Calculated properties

[DFT-PBE] Hf₃Ti₂N₅ (space group C2/m), -1.5% (100) biaxial strain: longest distance from Hf to its first shell of neighbours = 2.252 Å, strain normal to the (100) plane = 1.185 %
[DFT-PBE] Fe3Co2Ni (space group P4/mmm), +3% uniaxial strain along [001]: net magnetic moment = 2.0 μB per atom
[DFT-r2SCAN] gold diantimonide (AuSb₂) (space group Pa3̄): lowest optical phonon at the zone centre (negative if imaginary) = 47.01 cm⁻¹
[MACE-MPA-0 (machine-learned potential)] Sn₂PbSi (space group R3m): volume = 33 Å³ per atom
[DFT-PBE] BaSrHf2O6 (space group P4/mmm), at 7.5 GPa: theoretical band gap = 3.8 eV
[DFT-PBEsol] ScGaAlInO₆ (space group R3), uniaxial strain ε = +0.75% along [0001]: theoretical smallest direct gap = 3.304 eV
[DFT-PBE] YCrAl₃ (space group Pnma): net magnetic moment = 0.5 μB per atom
[DFT-r2SCAN] HfNbO₄ (space group P4̄m2), under uniaxial strain of +1.5% in the [100] direction, other dimensions fixed: density of states within about 0.2 eV of the Fermi level = 0.659 states/eV per atom
[DFT-PBEsol] Sn₃As₄ (space group P6₃/m): density of states within about 0.4 eV of the Fermi level = 0.302 states/eV per atom
[DFT-r2SCAN] V₂SiGe₃ (space group Amm2): density of states within about 0.2 eV of the Fermi level = 0.424 states/eV per atom
[HSE06@PBE] Mo2SSe3 (space group P3m1), +2% biaxial strain in the (0001) plane: theoretical band gap = 0.9 eV
[DFT-PBE] BaFe₂P₂ (space group I4/mmm), -2% (100) biaxial strain: density of states within about 0.2 eV of the Fermi level = 0.492 states/eV per atom
[DFT-PBE] Ni4Pt2Si3 (space group Amm2), -0.5% uniaxial strain along [010]: density of states within about 0.2 eV of the Fermi level = 0.241 states/eV per atom, energy relative to the unstrained cell = 0.133 meV/atom, uniaxial stress, positive in tension = -0.738 GPa
[DFT-PBEsol] Na₂PdC₂ (space group P3̄m1), -1.2% (0001) biaxial strain (remark: doubtful): hole mass (harmonic mean over directions) = 0.750 m_e
[DFT-PBEsol] Hf₂W₂C₃ (space group R3̄m), uniaxial strain ε = +1% along [0001]: density of states within about 0.2 eV of the Fermi level = 0.470 states/eV per atom
[GW (G0W0 from PBE)] WMoS₄ (space group P6̄m2), -2% (0001) biaxial strain: theoretical band gap = 1.3 eV [experiment: unstrained WMoS4 (alloy, P63/mmc): band gap 1.4 eV (photoluminescence at ambient conditions)]
[DFT-PBE] W₃MoO₁₂ (space group P4): lattice constant a = 5.291 Å, density = 6.130 g/cm³, mean distance to the nearest neighbour = 1.823 Å, longest distance from W to its first shell of neighbours = 1.910 Å
[DFT-PBE] LiAgGa₂Si₂ (space group P3̄m1): volume = 18 Å³ per atom
[DFT-PBEsol] VMoSiN (space group R3m), at 1.5 GPa: lattice constant a = 2.798 Å, lattice constant c = 20.17 Å, density = 6.886 g/cm³, mean distance to the nearest neighbour = 2.174 Å
[PBE+D3(BJ)] arsenic triselenide (As₂Se₃) (space group C2/m), under uniaxial strain of +2% in the [001] direction, other dimensions fixed: energy relative to the unstrained cell = 1.529 meV/atom, uniaxial stress, positive in tension = 1.108 GPa
[r2SCAN+rVV10] FeRu (space group Pm-3m) (remark: doubtful): bulk modulus = 237 GPa
[DFT-r2SCAN] MnNi₂Si (space group Fm3̄m): net magnetic moment = 1.1 μB per atom
[PET-OMat-S (machine-learned potential)] GaAlAs₂ (space group P3m1): lowest optical phonon at the zone centre (negative if imaginary) = 63.08 cm⁻¹
[DFT-PBEsol] KTlAl₂H₈ (space group Cmmm) (remark: without LO-TO splitting): highest zone-center phonon frequency = 1824 cm⁻¹
[DFT-PBE] TiRuP (space group P6̄2m) (remark: doubtful: it includes the strain energy of another functional's geometry): formation energy = -1.0 eV per atom
[DFT-PBEsol] ReO3-type tungsten trioxide, +0.75% (001) biaxial strain: energy relative to the unstrained cell = 3.230 meV/atom, mean in-plane stress, positive in tension = 4.950 GPa
[PET-MAD-S 1.6 (machine-learned potential)] AuCuSnBi (space group P3m1): shear modulus (Hill average) = 25.94 GPa, Young's modulus (Hill average) = 70.40 GPa, elastic constant C11 = 116.8 GPa, elastic constant C12 = 69.04 GPa, elastic constant C13 = 59.27 GPa, elastic constant C33 = 129.7 GPa
[DFT (LDA)] TiSi₇C₈ (space group P3m1), (0001) in-plane biaxial strain of -4.5%, no out-of-plane cell relaxation: mean electron effective mass = 1.73 electron masses
[SevenNet-l3i5 (machine-learned potential)] AlSb (space group F-43m), on the lattice of GaSb: longitudinal speed of sound in a polycrystal = 4.257 km/s, transverse speed of sound in a polycrystal = 1.870 km/s, elastic Debye temperature = 203.9 K [experiment: unstrained AlSb (F-43m): longitudinal speed of sound 4.91 km/s, transverse speed of sound 2.84 km/s, Debye temperature 292 K (referred to 0 K)]
[DFT-PBE] Y₂GeSiO₇ (space group C2/m), uniaxial strain ε = -3% along [100]: mean electron effective mass = 0.50 electron masses
[PET-MAD-S 1.6 (machine-learned potential)] titanium nitride (TiN), +1% (110) biaxial strain: volume = 10 Å³ per atom [experiment: unstrained TiN (Fm-3m): volume 9.49 Å³/atom (diffraction)]
[PET-MAD-S 1.6 (machine-learned potential)] GeSc₂Se₂Te₂ (space group R3m): lowest optical phonon at the zone centre (negative if imaginary) = 15.17 cm⁻¹